Calculated properties

Formula; Symmetry; Case; observed; Method; Remark; Result
K2HgSnTe4; #121; -; -; HSE06; -; calculated least direct gap 1.36 eV
CaBiO2I; #107; -; -; HSE06; -; calculated least direct gap 3.31 eV
wurtzite-derived Zn3WN4; -; -; -; r2SCAN; -; volume 12.2 Å³ per atom
CaGa2As2; #166; -; -; HSE06; -; calculated least direct gap 0.51 eV
AcBiO2Te; #107; -; -; HSE06; -; calculated band gap 1.27 eV
ScPt2Si; #63; -; -; r²SCAN+rVV10; -; "width of the hyperbolic range of photon energy 0.08 eV; chroma C* 3; lightness L* 76; redness a* 0.00; yellowness b* -3; least plasma energy over polarisations 2.91 eV"
Li3Pt2; #166; -; -; r2SCAN; -; volume 14.4 Å³ per atom
GeTe; P63mc; -; GeTe (Fm-3m): volume 26.81 Å³/atom (diffraction); optB86b-vdW; -; volume 27.9 Å³ per atom
ThRhBi; #186; -; -; HSE06; -; calculated band gap 0.09 eV
CsTaB2O6; #38; -; -; PBEsol; -; energy of formation -2.64 eV per atom
Li2Se2O5; C2; temperature: 300; -; Boltzmann equation in PET-MAD, on a structure that the potential relaxed and DFT didn't; -; "share of the lattice thermal conductivity that is tunnelling between modes at 300 K by the Boltzmann equation in a learned potential 11 %; share of the heat-carrying phonons' scattering that is by four-phonon collisions at 300 K by the Boltzmann equation in a learned potential 18 %; free path beyond which half of the heat is carried at 300 K by the Boltzmann equation in a learned potential 15.3 nm"
NaAlSiO4; P21/c; -; -; r²SCAN+rVV10; without LO-TO splitting; top optical phonon 1137 cm⁻¹
Ca5Si2N6; C2/m; -; -; DD-RSH-CAM; -; calculated excess of the least direct gap over the band gap by DD-RSH-CAM 0.15 eV
NaLi2Br3; #164; -; -; r2SCAN; -; "density 3.41 g/cm³; energy above competing phases 14 meV/atom; cohesive energy 3.12 eV/atom"
LaSbO3; #107; -; -; r2SCAN; -; net moment 0.00 μB per atom
Ti2Pd3; #63; -; -; r2SCAN; -; net moment 0.00 μB per atom